Calculated properties

compound & space group & system & experimental value & theory & remark & result \\
\hline
CeRuBiO & P4/nmm & - & - & MS1 & - & total magnetic moment per atom 0.26 μB per atom \\
In2CuSb & Amm2 & - & - & PET-OMat-S (machine-learned potential) & - & lowest ω_opt(Γ) (< 0 if imaginary) 49.56 1/cm \\
KGaPbS4 & I-4 & - & - & BEEF-vdW & - & hole effective mass mh* harmonically averaged over directions 1.548 m0 \\
Ti3MoC4 & I4/mmm & - & - & PET-OMAD-S (machine-learned potential) & - & Hill shear modulus 162.9 GPa; Hill-averaged Young's modulus 406.4 GPa; elastic stiffness coefficient c11 558.0 GPa; elastic stiffness coefficient c12 128.4 GPa; elastic stiffness coefficient c13 121.7 GPa; elastic stiffness coefficient c33 556.6 GPa \\
Zr2Nb3CrN6 & P3m1 & FM & - & WC & - & DOS within ~0.4 eV of EF 0.411 states/eV per atom; spin polarisation of the electronic states near the Fermi level -4.40 %; largest single-site spin moment (m_max) 1.828 μ_B \\
Ba2LuWO6 & P4/mmm & - & - & PBEsol & - & incompressibility 151 GPa \\
Co2IrMoO8 & C2/m & - & - & PBE+U & - & total magnetic moment per atom 0.17 μB per atom \\
IrRh7 & Fm-3m & - & - & r2SCAN & - & DOS within ~0.2 eV of EF 1.258 states/eV per atom; Hill shear modulus 175.2 GPa; Hill-averaged Young's modulus 438.8 GPa; elastic stiffness coefficient c11 472.4 GPa; elastic stiffness coefficient c12 206.3 GPa; elastic stiffness coefficient c44 210.7 GPa \\
LuAgMo2O8 & P-3m1 & - & - & HSE06 & - & E_f -2.13 eV atom⁻¹ \\
ScPt2Sn & Cmcm & - & - & PBEsol & doubtful & DOS within ~0.2 eV of EF 0.407 states/eV per atom \\
Ag2CdZn3Ga2S8 & P1 & at a pressure of 2 GPa & - & r2SCAN & - & hole effective mass mh* harmonically averaged over directions 0.569 m0 \\
YGe2 & C2/m & - & - & PBEsol & - & DOS within ~0.2 eV of EF 0.383 states/eV per atom; energy relative to the AlB2-type phase -32.93 meV atom⁻¹ \\
C9H7P3 & P-1 & - & - & LDA & doubtful: it includes the strain energy of another functional's geometry & E_f 0.29 eV atom⁻¹ \\
Co4Ni4N & I4/mmm & +1.2% uniaxial strain along [001] & - & MS1 & - & total magnetic moment per atom 1.01 μB per atom \\
HfNb6C2N5 & Imm2 & at a pressure of 8 GPa & - & r2SCAN & - & DOS within ~0.4 eV of EF 0.392 states/eV per atom \\
V3ZrS8 & R-3m & - & - & r2SCAN+D3(BJ) & - & total magnetic moment per atom 0.26 μB per atom \\
AsOF & P21 & started as P1 & - & rev-vdW-DF2 & - & E_f -1.70 eV atom⁻¹ \\
LaNiSn & P-62m & - & LaNiSn (Pnma): band gap = 0 eV (a metal, no gap) & TPSS & - & calculated band gap 0.00 eV \\
Mn6CN2 & P-31m & at a pressure of 15 GPa & - & PBEsol & - & total magnetic moment per atom 1.03 μB per atom \\
BaZnCd6 & P4/mmm & - & - & HSE06 & - & lowest ω_opt(Γ) (< 0 if imaginary) 39.38 1/cm \\
NpCl3 & P63/m & +1.5% uniaxial strain along [0001] & - & HSE06 & - & calculated band gap 3.15 eV \\
Ba2PtNi3 & R-3m & - & - & PBEsol & - & DOS within ~0.2 eV of EF 0.498 states/eV per atom \\
AgHg2GaSe2S2 & P1 & - & - & PET-OMAD-S (machine-learned potential) & - & E_f -0.33 eV atom⁻¹ \\
MnFe5Ni2 & I4/mmm & - & - & LAK & - & DOS within ~0.2 eV of EF 0.605 states/eV per atom; spin polarisation of the electronic states near the Fermi level -53.69 %; largest single-site spin moment (m_max) 2.942 μ_B \\